Calculated properties

We ran optPBE-vdW on ZrHf2SiC4 (No. 160) (at the lattice parameters of ZrNb2SiC4) and found that its calculated band gap is 0.00 eV. When Pt5NiAu4 (No. 123) is calculated with PBEsol, the average volume per atom is 15.3 Å3/atom. When Hf2V3Cu (No. 166) is calculated with WC, the near-Fermi-level density of states (DOS, window half-width ≈ 0.2 eV) is 1.115 states/eV per atom. We ran rVV10 on C6H6N4O2 (P-1) (-1% biaxial strain in the (100) plane) and found that its average volume per atom is 9.0 Å3/atom. When unstrained C6H6N4O2 (P-1) is measured, the volume is 9.31 Å³/atom (153 K, diffraction). When Y2Ag5Si2 (No. 123) (at the lattice parameters of Y2Pd5Si2) is calculated with r2SCAN, the near-Fermi-level density of states (DOS, window half-width ≈ 0.2 eV) is 0.470 states/eV per atom. When Pb2HgS2Te (No. 8) is calculated with r2SCAN, the average volume per atom is 30.0 Å3/atom. When TbMnSb2 (P4/nmm) (-1.2% biaxial strain in the (001) plane) is calculated with r2SCAN (remark: doubtful: the cells may be in different spin or electronic states, so their differences needn't come from the stated change), the strain energy Es is -37.49 meV/atom. We ran HSE06 on Ta3Mo5 (No. 44) (P = 2 GPa) and found that its average volume per atom is 16.1 Å3/atom. We ran r2SCAN on Ga6N3P2As (No. 25) and found that its reflectivity R(λ = 589 nm) is 26.61 %, its real part of the complex refractive index at 589 nm is 3.109, its extinction coefficient k at 589 nm is 0.243, its real part of the complex refractive index at 193 nm is 2.147 and its extinction coefficient k at 193 nm is 2.510. We ran r2SCAN on VMoSi3C5 (No. 156) (at the lattice parameters of TaMoSi3C5) and found that its average nearest-neighbour interatomic distance is 1.938 angstrom and its mean bond length between the V site and its 4 nearest neighbours is 1.972 angstrom. We ran PET-OMat-S (machine-learned potential) on AlBiS (Cmc21) and found that its ΔHf is -0.52 eV atom⁻¹. We ran HSE06 on PbMgSe2 (No. 59) (remark: doubtful) and found that its strong-absorption onset (α = 10 μm⁻¹) is 2.150 eV and its extinction coefficient k at 589 nm is 0.278. When RuO4 (C2/c) (+1.5% uniaxial strain along [100]) is calculated with r2SCAN+D3(BJ), the length of lattice vector a is 9.281 angstrom, the unit-cell edge length b is 4.295 angstrom, the c is 8.264 angstrom, the volumetric mass density is 3.736 g/cm³, the average nearest-neighbour interatomic distance is 1.688 angstrom and the minimum first-shell distance around Ru is 1.688 angstrom. When unstrained RuO4 (monoclinic, C2/c) is measured, the density is 3.29 g/cm³ (298 K). We ran PBEsol on Fe4CoPt3B4 (Amm2) and found that its average volume per atom is 10.1 Å3/atom. When Zr4B2SbS (No. 187) is calculated with HISS, the average volume per atom is 17.5 Å3/atom. When Cd3STe2 (No. 44) is calculated with LAK, the average volume per atom is 33.6 Å3/atom.